Crystal, Space group, System, Functional, Remark, Result, measured
TaNb3As2P2, Cm, -, PBE, -, lowest optical-branch frequency at the BZ center (negative for an imaginary mode) 126.0 1/cm, -
aluminum gallium nitride AlGa₂N₃, "P3m1, No. 156", -, PBEsol, -, θD^el 682.8 K, -
B2 ScCd, -, -, SevenNet-0 (machine-learned potential), -, arithmetic mean of the Voigt and Reuss shear moduli 12.81 GPa; aggregate Young's modulus Y (VRH) 36.00 GPa; single-crystal elastic constant C11 70.86 GPa; single-crystal elastic constant C12 59.99 GPa; single-crystal elastic constant C44 22.45 GPa; Poisson's ratio νH in the Hill approximation 0.406, -
In₃AlN₃As, "Pmmm, No. 47", -, PET-MAD-S 1.6 (machine-learned potential), -, formation energy per atom 0.1 eV atom⁻¹, -
Mn₂SSe, "C222, No. 21", -, PBEsol, -, magnetization M 0.0 Bohr magnetons per atom, -
GeSiO₄, "P312, No. 149", -, PBEsol, -, electron effective mass m* 0.59 mₑ, -
NaBH₈O₇, "P-1, No. 2", -, MACE-MPA-0+D3(BJ) (machine-learned potential), -, volume per atom 9 Å³/atom, volume 8.69 Å³/atom (diffraction)
scandium vanadium iridium boride ScVIr₆B, "F-43m, No. 216", lattice parameters set to ScNbIr₆B values, PBE, -, electronic density of states near the Fermi level (within about 0.2 eV) 0.569 states/eV per atom; spin polarization near EF 33.10 %; largest local magnetic moment (spin contribution) 0.660 Bohr magnetons, -
magnesium zirconium tin oxide Mg₂ZrSnO₆, "Fm-3m, No. 225", -, rSCAN, -, formation energy per atom -2.3 eV atom⁻¹, -
intermetallic RhCo₂, "C2/m, No. 12", [010] axis strained uniaxially by -2%, LDA, -, electronic density of states near the Fermi level (within about 0.2 eV) 1.647 states/eV per atom; spin polarization near EF -5.55 %; largest local magnetic moment (spin contribution) 1.508 Bohr magnetons, -
Ga₂TeSe, "P-6m2, No. 187", at 2 GPa, PBE+D3(BJ), without LO-TO splitting, highest-frequency Γ mode without LO–TO splitting 303 1/cm, -
C14 HfFe2, P63/mmc, -, PBE, -, volumetric mass density 11.24 g/cc; avg. NN distance rNN 2.603 Å; unit cell dimension a 4.959 Å; cell length c 8.053 Å; average nearest-neighbor distance at the 16-coordinate Hf site 2.933 Å, "a = 4.978, c = 8.137 Å (MgZn2 type (C14))"